First-principles data

Q: What does r²SCAN give for tetragonal W$_3$Si$_4$ (I4/mmm, no. 139)?
A: The mean atomic volume is 13.7 Å³/atom.

Task: estimate the MS-PBEl result for orthorhombic BaTcN$_3$ (Cmcm, no. 63).
Answer: mean atomic volume 16.5 Å³/atom

Q: What does r²SCAN give for orthorhombic NbTiC$_2$ (Pmmn, no. 59)?
A: The mean atomic volume is 10.7 Å³/atom.

Task: estimate the PET-OMAD-S+D3(BJ) (machine-learned potential) result for trigonal KScS$_2$ (P$\bar{3}$m1, no. 164).
Answer: mean atomic volume 21.5 Å³/atom
Experimentally, KScS2 (R-3m) has a volume of 22.76 Å³/atom (292 K, diffraction).

Q: What does PBEsol give for monoclinic In$_2$BrCl (Pm, no. 6)?
A: The mean atomic volume is 29.0 Å³/atom.

Q: What does r²SCAN give for orthorhombic Zr$_4$CN (Cmmm, no. 65) (-2% (010) biaxial strain)?
A: The mean atomic volume is 16.2 Å³/atom.

Task: estimate the vdW-DF2 result for orthorhombic Au$_3$SF$_2$ (Immm, no. 71) (+1.6% [100] uniaxial strain).
Answer: mean atomic volume 19.1 Å³/atom

Task: estimate the r2SCAN+SOC result for orthorhombic AlInPBi (Pmm2, no. 25).
Answer: mean atomic volume 28.5 Å³/atom

Task: estimate the r²SCAN result for TaSi2C3 (P3m1).
Answer: mean atomic volume 11.6 Å³/atom

Q: What does r2SCAN+D3(BJ) give for monoclinic In$_3$GaSe$_3$S (Cm, no. 8) (under an applied pressure of 2 GPa)?
A: The mean atomic volume is 25.9 Å³/atom.

Q: What does TM give for trigonal MgZrTeO$_6$ (P312, no. 149)?
A: The mean atomic volume is 12.0 Å³/atom.

Q: What does LAK give for monoclinic GaAlB$_2$N$_4$ (Pm, no. 6) (-3% (010) biaxial strain)?
A: The mean atomic volume is 8.0 Å³/atom.

Task: estimate the PBEsol result for monoclinic Ti$_4$CoNi$_7$ (P2/m, no. 10).
Answer: mean atomic volume 12.0 Å³/atom

Task: estimate the r²SCAN result for monoclinic Ba$_2$N$_2$Cl (C2/c, no. 15).
Answer: mean atomic volume 23.7 Å³/atom

Task: estimate the HISS result for tetragonal CuAlO$_2$ (I$\bar{4}$2d, no. 122).
Answer: mean atomic volume 10.9 Å³/atom
When CuAlO2 (R-3m) is measured, the volume is 10.04 Å³/atom (diffraction).

Q: What does HSE06 give for tetragonal Tl$_2$ZnSiTe$_4$ (I$\bar{4}$2m, no. 121)?
A: The mean atomic volume is 31.4 Å³/atom.

Task: estimate the r2SCAN+rVV10 result for hexagonal ZrMoSe$_4$ (P$\bar{6}$m2, no. 187).
Answer: mean atomic volume 23.0 Å³/atom

Task: estimate the optB88-vdW result for monoclinic SnSeS$_4$ (P2/m, no. 10) (under an applied pressure of 8 GPa).
Answer: mean atomic volume 19.6 Å³/atom

Task: estimate the N12 result for orthorhombic Al$_3$PAs$_2$ (Pmm2, no. 25).
Answer: mean atomic volume 21.4 Å³/atom

Q: What does r²SCAN give for orthorhombic YSc$_2$InN$_4$ (Cmmm, no. 65) (+1% (001) biaxial strain)?
A: The mean atomic volume is 12.8 Å³/atom.

Task: estimate the EAM (force field) result for TaAgAl (Imma).
Answer: mean atomic volume 17.4 Å³/atom

Q: What does PBEsol give for monoclinic FrRbCu$_2$Te$_2$ (C2/m, no. 12)?
A: The mean atomic volume is 31.6 Å³/atom.

Q: What does r²SCAN give for Pd3Te2 (R32)?
A: The mean atomic volume is 21.5 Å³/atom.

Q: What does LDA give for orthorhombic Pb$_3$Ge$_2$Sn (Imm2, no. 44)?
A: The mean atomic volume is 31.1 Å³/atom.